{"formula": "CoPtNi2Ag4", "sg": "I4mm", "xc": "DFT-HSE06", "theoretical band gap [eV]": 0.00}
{"formula": "MgZn3SeTe3", "sg": "R3m", "xc": "B1WC", "theoretical band gap [eV]": 2.31}
{"formula": "Cs2NaNbOF5", "sg": "I4mm", "xc": "DFT (LDA)", "theoretical band gap [eV]": 0.00}
{"formula": "Sc3CoIn2", "sg": "P4/mmm", "xc": "PBEsol+DMFT", "theoretical band gap [eV]": 0.00}
{"formula": "Co2PdSi2", "sg": "P4/mbm", "case": "-2.4% biaxial strain in the (100) plane", "xc": "DFT-r2SCAN", "theoretical band gap [eV]": 0.00}
{"formula": "RhCuO3", "sg": "C2/m", "xc": "DFT-PBEsol", "theoretical band gap [eV]": 0.00}
{"formula": "Cd3PbS3Se", "sg": "P4/mmm", "xc": "sX-LDA", "theoretical band gap [eV]": 0.00}
{"formula": "V4RhPt", "sg": "F-43m", "case": "ε_biax = +3.6% in the (001) plane", "xc": "DFT-r2SCAN", "theoretical band gap [eV]": 0.00}
{"formula": "PdPt3Si4", "sg": "P-1", "case": "-4.5% uniaxial strain along [100]", "xc": "AM05", "theoretical band gap [eV]": 0.00}
{"formula": "Mo2Cu3Ni3", "sg": "P-6m2", "case": "+2.4% shear strain between [0001] and [11-20]", "xc": "DFT-r2SCAN", "theoretical band gap [eV]": 0.00}
{"formula": "Mg2Y6N", "sg": "Fm-3m", "case": "-2.4% biaxial strain in the (001) plane", "xc": "r²SCAN+SOC", "theoretical band gap [eV]": 0.00}
{"formula": "Na2AuGaF6", "sg": "C2/m", "case": "in the unit cell of Ag2AuGaF6", "xc": "DFT-HSE06", "theoretical band gap [eV]": 4.29}
{"formula": "Al5NPAs3", "sg": "R3m", "case": "6 GPa", "xc": "DFT-HSE06", "theoretical band gap [eV]": 0.71}
{"formula": "K7AgO4", "sg": "Imm2", "xc": "DFT-HSE06", "theoretical band gap [eV]": 1.57}
{"formula": "Ga7AlAs2Sb6", "sg": "Pm", "case": "ε_biax = +0.8% in the (001) plane", "xc": "M05-2X", "theoretical band gap [eV]": 2.53}
{"formula": "Cu4Zr2Te5S", "sg": "Cm", "case": "ε_biax = +4.5% in the (001) plane", "xc": "DFT-HSE06", "theoretical band gap [eV]": 0.88}
{"formula": "4H-ZnS", "sg": "P6_3mc", "case": "+3.6% [0001]/[1-100] shear strain", "xc": "DFT-PBEsol", "theoretical band gap [eV]": 2.06, "experiment": "unstrained ZnS (4H, P63mc): band gap = 3.85 eV"}
{"formula": "In2S3", "sg": "Cc", "case": "-4.5% uniaxial strain along [010]", "xc": "CAM-B3LYP", "theoretical band gap [eV]": 5.37, "experiment": "unstrained In2S3 (β, I41/amd): band gap = 2.1 eV (indirect)"}
{"formula": "monoclinic Cu2GeS3", "xc": "DFT-PBEsol", "theoretical band gap [eV]": 0.17, "experiment": "band gap = 1.59 eV (exciton photoluminescence)"}
{"formula": "Pb3ZrTi2O9", "sg": "P4/mmm", "case": "at 1.5 GPa", "xc": "DFT-HSE06", "theoretical band gap [eV]": 2.75}
{"formula": "Al3B2P5", "sg": "I-4m2", "case": "in the unit cell of Al3B2As5", "xc": "TASK", "theoretical band gap [eV]": 1.38}
{"formula": "Sr2FeTaO6", "sg": "P4/mmm", "case": "ε_biax = +1% in the (001) plane", "xc": "v2-sregTM", "theoretical band gap [eV]": 0.00, "experiment": "Sr2FeTaO6 (alloy, Pnma): band gap = 2.08 eV (nanostructure, diffuse reflectance)"}
{"formula": "Lu5BiS4", "sg": "Immm", "xc": "DFT-r2SCAN", "theoretical band gap [eV]": 0.00}
{"formula": "Pb3Zn4Te7", "sg": "Cm", "xc": "PBE0", "theoretical band gap [eV]": 2.01}